DFT-r2SCAN gives Ca3Pt3NiPd2Ge6 (F222) a volume of 18.4 Å³/atom.
optPBE-vdW predicts that RuPd<sub>3</sub>Si<sub>3</sub>Ge (Pm) has a density of states within about 0.4 eV of the Fermi level of 0.311 states/eV per atom and an energy of mixing from RuPd3Ge4 and RuPd3Si4 in the Pm structure of 13.53 meV/atom.
TPSSh predicts that Ge<sub>O</sub> (site 3 of 3) in barium metaniobate (Pbam) (8.33% Ge) has a calculated widest gap near the Fermi level of 1.075 eV and a calculated gap between filled and empty levels of 0.000 eV. As measured, undoped BaNb2O6 (C2221) has a band gap of 3.84 eV (powder, diffuse reflectance).
DFT-HSE06 predicts that a (1 0 0)-oriented surface of silver gallium sulfide (Pmn2<sub>1</sub>) (5.8 Å film) has a mean distance to the nearest neighbour of 2.275 Å, a distance between the film's outermost nuclei of 4.679 Å and a shortest distance between two atoms of 2.146 Å.
N12 gives Au6AgSn8 (R-3) a density of states within about 0.4 eV of the Fermi level of 0.406 states/eV per atom.
SCAN predicts that Ru<sub>Si</sub> in tetragonal iron disilicide (1 in 16) has a density of states within about 0.4 eV of the Fermi level of 0.344 states/eV per atom.
HSE06+D3(BJ) predicts that a neutral Sb interstitial in Sb3Se2 (R-3m) (35-atom cell, Sb-rich) (remark: doubtful: it includes the strain energy of another functional's geometry) has a formation energy of -0.12 eV.
r²SCAN+rVV10 predicts that Ba<sub>2</sub>YHfO<sub>6</sub> (Fm-3m) has a density of states within about 0.4 eV of the Fermi level of 0.807 states/eV per atom.